Calculated properties

Sr5Ag2Bi5 in C2/m by r2SCAN+rVV10 → average volume per atom 33 Å³/atom
magnesium hafnate in R3c by PBE0 → average volume per atom 11 Å³/atom
NiPt5GaAl in P4/mmm by r²SCAN → average volume per atom 14 Å³/atom
ordered In0.25Al0.75Sb0.75As0.25 in Pmc21 by r²SCAN → average volume per atom 29 Å³/atom
V7Ru8Ga7 in Cmmm by DFT-LDA → average volume per atom 13 Å³/atom
Ni9O10 in P-1 by r2SCAN+U → average volume per atom 9 Å³/atom
MnRh2ZnSb in P4/nmm by GGA-PBEsol → average volume per atom 16 Å³/atom
NbNi4IrCuTe2 in I-4m2 by r²SCAN → average volume per atom 17 Å³/atom
Na6Ca(SO4)4 in P-1 by r2SCAN+rVV10 → average volume per atom 12 Å³/atom
LuTh3C4 in Cm by r²SCAN → average volume per atom 19 Å³/atom
Ge2AsTe3I in R-3m by r2SCAN+D4 → average volume per atom 29 Å³/atom
Hf2Ti3N4 in P-3m1 by r²SCAN → average volume per atom 11 Å³/atom
Ga2GeO5 in Pnma by HSE → average volume per atom 12 Å³/atom
Sc2ZrN3 in I4/mmm by r²SCAN → average volume per atom 12 Å³/atom
BaCuN in C2/c by r2SCAN+rVV10 → average volume per atom 20 Å³/atom; vs experimental value: volume 20.67 Å³/atom (diffraction)
ordered K2Ba0.5Sr0.5O2 in P-3m1 by r²SCAN → average volume per atom 21 Å³/atom